With HSE06, we obtain for a (112̄0)-oriented trigonal Cs₂NaFeH₆ surface [P3̄m1] (6.2 Å thick) (remark: doubtful) a computed energy band gap of 2.3 eV. Calculations on tetragonal NaLi₃Be₄Sb₄ [I4mm] with MGGAC yield a computed energy band gap of 1.3 eV. With HSE06, we obtain for a (111)-oriented cubic Cs₂BiF₆ surface [Fm3̄m] (16.1 Å thick) a computed energy band gap of 0.0 eV. Calculations on tetragonal FeIr₃Ga₂ [P4/mmm] with HSE06 yield a computed energy band gap of 0.0 eV. With HSE12, we obtain for triclinic ScSeS [P1̄] a computed energy band gap of 2.4 eV. Calculations on the (001) surface of Ta3Ga2N [P4132] (7.0 Å film) with r²SCAN+rVV10 yield a computed energy band gap of 0.0 eV. Calculations on a sheet of Hf3S5Te [P31m] (4 layers) with HSE12 yield a computed energy band gap of 1.7 eV. Calculations on monoclinic Sr₂SiO₄ with sX-LDA yield a computed energy band gap of 6.0 eV. Calculations on a (0001)-oriented hexagonal Pd₃Cu surface [P6₃/mmc] (11.1 Å thick) with PBEsol+SOC yield a computed energy band gap of 0.0 eV. With HISS, we obtain for a (112̄0)-oriented hexagonal HfPdNiAl surface [P6̄m2] (8.3 Å thick) a computed energy band gap of 0.0 eV. Calculations on a nanosheet of monoclinic C₃N₂H₄I [C2/m] (2-layer) with LDA yield a computed energy band gap of 2.5 eV. Calculations on a (112̄0)-oriented trigonal Pb₂CdSTe₂ surface [P3̄m1] (8.7 Å thick) with HSEsol yield a computed energy band gap of 1.4 eV. With HSE06, we obtain for trigonal MgLaNi₂P₂ [P3̄m1] a computed energy band gap of 0.0 eV. With r²SCAN+rVV10, we obtain for the (110) surface of InSb-IV [Cmcm] (8.7 Å film) a computed energy band gap of 0.0 eV. Experiment gives bulk InSb (cubic, F-43m) a band gap of 0.18 eV (300 K). Calculations on a (112̄0)-oriented trigonal Si₄CGe₃ surface [P3m1] (3.7 Å thick) with vdW-DF2 yield a computed energy band gap of 0.7 eV. With HSEsol, we obtain for the (11-20) surface of KAgF6 [R-3m] (3.8 Å film) a computed energy band gap of 3.8 eV. With PBEsol, we obtain for a (100)-oriented orthorhombic Ir₃Zn surface [Imm2] (6.8 Å thick) a computed energy band gap of 0.0 eV. Calculations on the (10-11) surface of Pt2CuIn4 [R-3m] (7.4 Å film) with HSE06 yield a computed energy band gap of 0.0 eV. With HSE06, we obtain for orthorhombic Ni₆TiSi₂Ge₂ [Amm2] a computed energy band gap of 0.0 eV. With sX-LDA, we obtain for the (110) surface of CdHg2Se2Te [Cmc21] (19.8 Å film) a computed energy band gap of 0.9 eV. Calculations on Sr3Al3Si2NbO14 [P321] with HSE06 yield a computed energy band gap of 5.7 eV. With HSE12+SOC, we obtain for the (11-20) surface of InAl3P2As2 [R3m] (8.0 Å film) a computed energy band gap of 2.2 eV. Calculations on wolframite InTaO₄ with evGW0@r²SCAN yield a computed energy band gap of 5.6 eV. Calculations on tetragonal Mg₃Sc₄Hf [P4/mmm] with PBEsol yield a computed energy band gap of 0.0 eV. Calculations on tetragonal AgHg₂BSe₄ [I4̄] with HSE06 yield a computed energy band gap of 0.4 eV. Calculations on a (101̄0)-oriented trigonal Ag₅Cu₄ surface [P31m] (4.1 Å thick) with LDA yield a computed energy band gap of 0.0 eV. With vdW-DF3-opt2, we obtain for a nanosheet of monoclinic ZrSSe [P2/m] (3-layer) a computed energy band gap of 0.5 eV. Experimentally, bulk ZrSSe (alloy, P-3m1) has a band gap of 1.32 eV (optical absorption). Calculations on a (100)-oriented tetragonal Ga₂Sn₂Bi surface [P4/mbm] (8.5 Å thick) with HSE06 yield a computed energy band gap of 0.0 eV. Calculations on TiVC [I41md] with mBEEF yield a computed energy band gap of 0.0 eV. Calculations on a (112̄0)-oriented rhombohedral LaNi₂In surface [R3̄m] (6.6 Å thick) with r²SCAN yield a computed energy band gap of 0.0 eV. With HSEsol+SOC, we obtain for monoclinic ScBiO₃ [P2₁/c] a computed energy band gap of 3.7 eV. With HSE06, we obtain for orthorhombic MoPd₅ [Cmmm] a computed energy band gap of 0.0 eV.